Simulation summary

tetragonal SmScSi (space group I4/mmm, tetragonal), (100) biaxial strain, ε∥ = +2.4%, ε⊥ = 0; DFT-PBEsol; calculated band gap: 0.0 eV
tetragonal C₄H₈I₄Sn (space group P4̄2₁c, tetragonal), pressure: 3 GPa; HSE06+D3(BJ); V/N: 15 Å3/atom; vs lab value: C4H8I4Sn (P-421c) at ambient pressure: volume = 19.25 Å³/atom (298 K, diffraction)